[a Pourbaix diagram (r²SCAN, with tabulated energies of ions and oxides)] tetragonal Ti4TaN4 (I4/m): share of its atoms other than O and H that dissolve or leave as gas at pH 0 and 0 V = 89 %, volume of the solids with oxygen that it turns into at pH 0 and 0 V, over its own = 1.9, driving force to decompose in water at pH 0 and 0 V = 1.49 eV per atom